DFT results

Formula  Symmetry  System  lab value  Theory  Remark  Result
rock-salt CsBr  Fm-3m  -  CsBr (Pm-3m): static permittivity = 6.51 (298 K, at 1 MHz)  DFT (LDA)  -  static dielectric constant κ 5.2
NbMoN₂  No. 25  -  -  DFT-PBE  -  heat of formation -0.76 eV atom⁻¹
BiSbSeTe₂  -  2D sheet, uniaxial Δa/a_0 = -1.5%, with a the shortest lattice vector  -  HSE06@PBE  -  valence band maximum below the vacuum level 5.21 eV
Ge₇Si  No. 25  -1.5% (100) biaxial strain  -  DFT (LDA)  -  computed VBM–CBM gap 0.23 eV
TaNb3P4  C2  -3% biaxial strain in the (001) plane  -  DFT-PBEsol  -  volume per atom 14.8 Å³/atom
Ba₂MnMoO₆  No. 225  +3% (001) biaxial strain  -  DFT-HSE06  -  magnetic moment 0.50 Bohr magnetons per atom
BaPbO2  P4/mmm  -  -  PBEsol+D3(BJ)  without LO-TO splitting  highest phonon wavenumber at q = 0 (without LO–TO splitting) 298 cm-1
In₂Ga₃N₅  No. 5  -  In2Ga3N5 (alloy, P63mc): band gap = 2.05 eV (film, optical transmission)  DFT-PBEsol  -  computed minimum direct energy gap 0.481 eV
SnGeO₂S₂  No. 65  -  -  revPBE+D3(BJ)  -  volume per atom 15.5 Å³/atom
Cu₂Co₃Ni₃  No. 99  -  -  LAK  -  magnetic moment 0.93 Bohr magnetons per atom
La₃Sn₄  No. 63  -0.75% [010] uniaxial strain  -  DFT-PBE  -  longest La–X distance (X = first-shell neighbor) 3.566 angstrom; mean lateral strain ε_lat 0.217 %
BaTiGe  No. 129  -  -  DFT (LDA)  -  DOS within ~0.2 eV of E_F 1.434 states/eV per atom
HfNiSi₄  No. 13  under 12 GPa  -  DFT-PBE  -  DOS within ~0.4 eV of E_F 0.370 states/eV per atom
Ge₂HfTiO₆  No. 25  -  -  DFT-PBE  -  heat of formation -2.27 eV atom⁻¹
MgCu₂O₄  No. 88  -  -  GLLB-SC  -  effective mass of electrons 1.84 m₀
Cr4GaAlB4  Cmmm  -  -  MACE-MPA-0 (machine-learned potential)  -  Hill-averaged shear modulus G_H 144.9 GPa; isotropic Young's modulus in the Voigt–Reuss–Hill (VRH) scheme 356.8 GPa
BaSrHf₂O₆  No. 38  -  -  DFT-PBEsol  -  lattice parameter a 8.262 angstrom; unit-cell edge length b 5.843 angstrom; lattice parameter c 5.844 angstrom; ρ 7.982 g/cm3; mean NN distance 2.223 angstrom
TiGe2  Cmcm  -  TiGe2 (Fddd): volume = 15.97 Å³/atom (diffraction)  DFT-r2SCAN  -  volume per atom 16.1 Å³/atom
Fe₄Co₅Ni  No. 123  -  -  DFT-PBEsol  -  computed VBM–CBM gap 0.00 eV
Na₂MnNiO₄  No. 119  -2.4% (100) biaxial strain  -  PET-OMat-S (machine-learned potential)  -  E_strain 8.394 meV/atom; mean biaxial stress (tension positive) -5.623 GPa
Fe4CSi3  R3  -  -  DFT (LDA)  -  heat of formation -0.33 eV atom⁻¹
fcc nickel  -  -  volume = 10.94 Å³/atom (diffraction)  DFT-PBEsol  -  volume per atom 10.4 Å³/atom
HfMo₂TiO₈  No. 10  +1.5% [001] uniaxial strain  -  r²SCAN+D3(BJ)  -  computed VBM–CBM gap 0.00 eV
NbWIr₆  No. 187  +2% [0001] uniaxial strain  -  DFT-PBEsol  -  volume per atom 14.6 Å³/atom